DFT results

PET-OMat-S (machine-learned potential) run on PtTe (P63/mmc) finished: volume = 22.2 Å³ per atom [experimental value: volume 19.93 Å³/atom (diffraction)]
GGA-PBEsol run on Mn2P (dimanganese phosphide) (P-62m), sulfur-for-phosphorus substitution (site 2 of 2), 1 in 9 finished: density of states within about 0.4 eV of the Fermi level = 0.937 states/eV per atom, spin polarisation near the Fermi level = 7.86 %, net spin moment of the cell = 27.29 μB, largest spin moment on one atom = 2.510 μB